First-principles data

formula, symmetry, case, method, remark, result, observed
cubic cadmium difluoride, -, under an applied pressure of 12 GPa, DFT-PBEsol, without LO-TO splitting, top optical phonon 357 cm-1, "CdF2 (Fm-3m) at ambient pressure: highest zone-centre phonon 315 cm⁻¹ (300 K, Raman scattering)"
Na4Mg3ZnAs4, I-42m, -, DFT (LDA), -, bulk modulus 40 GPa, -
LiNbO2, P63/mmc, -, DFT-PBEsol, without LO-TO splitting, top optical phonon 704 cm-1, -
antifluorite dipotassium selenide, -, under an applied pressure of 1 GPa, DFT-HSE06, -, calculated smallest direct gap 3.311 eV, -
tetragonal TiRhCoAl, P4mm, -, WC, -, density of states within about 0.2 eV of the Fermi level 0.631 states/eV per atom; mean Fermi velocity 2.669 10⁵ m/s, -
cubic gold (Au), Fm-3m, +2% biaxial strain parallel to (001), DFT-PBEsol, doubtful, energy relative to the unstrained cell 0.758 meV/atom, -
hexagonal SrAs, P-62m, in the unit cell of SrP, DFT-PBEsol, -, mean distance to the nearest neighbour 2.793 Å; mean distance from the As site to its first shell of neighbours 2.526 Å, -
β-carborundum, -, "(001) in-plane biaxial strain of -3.6%, no out-of-plane cell relaxation", PBEsol+D3(BJ), -, mean electron mass 0.27 m_e, "unstrained SiC (zincblende, F-43m): electron mass 0.31 m_e"
Heusler ScPd2Sn, Fm-3m, -, DFT-PBEsol, -, bulk modulus 142 GPa, -
Ba2CuO2Br, R-3m, -, PET-OMAD-S (machine-learned potential), -, elastic constant C44 10.72 GPa; Poisson's ratio (Hill average) 0.364; longitudinal speed of sound in a polycrystal 3.525 km/s; transverse speed of sound in a polycrystal 1.632 km/s; elastic Debye temperature 185.9 K, -
KBiS2, R-3m, on the lattice of TlBiS2, DFT-PBE, -, mean electron mass 0.25 m_e, -
hexagonal ordered Mg0.25Zn0.75, P63/mmc, -, DFT-r2SCAN, -, density 5.889 g/cm³; mean distance to the nearest neighbour 2.713 Å; lattice constant a 5.749 Å; lattice constant c 4.343 Å; mean distance from Zn to its 12 nearest neighbours 2.797 Å; mean distance from Mg to its 12 nearest neighbours 2.825 Å, -
ZrVN, P4/nmm, -, DFT-r2SCAN, -, bulk modulus 232 GPa, -
trigonal ordered Cd0.5Zn0.5S0.5Se0.5, P3m1, -, PET-OMAD-S (machine-learned potential), -, shear modulus (Hill average) 20.68 GPa; Young's modulus (Hill average) 55.72 GPa; elastic constant C11 88.16 GPa; elastic constant C12 48.03 GPa; elastic constant C13 41.90 GPa; elastic constant C33 107.5 GPa, -
hexagonal boron nitride (BN), P-6m2, relaxed from the WC structure type, r2SCAN+rVV10, -, calculated band gap 0.00 eV, "BN (hexagonal, P63/mmc): band gap 5.9 eV"
ε-zirconium(II) hydride, -, -, DFT-PBEsol, -, resistivity from phonons at 300 K (in the basal plane) 13.05 μΩ cm; resistivity from phonons at 300 K (along c) 12.41 μΩ cm; electron-phonon coupling constant λ 0.186; electrons' mean free path at 300 K 16.30 nm, -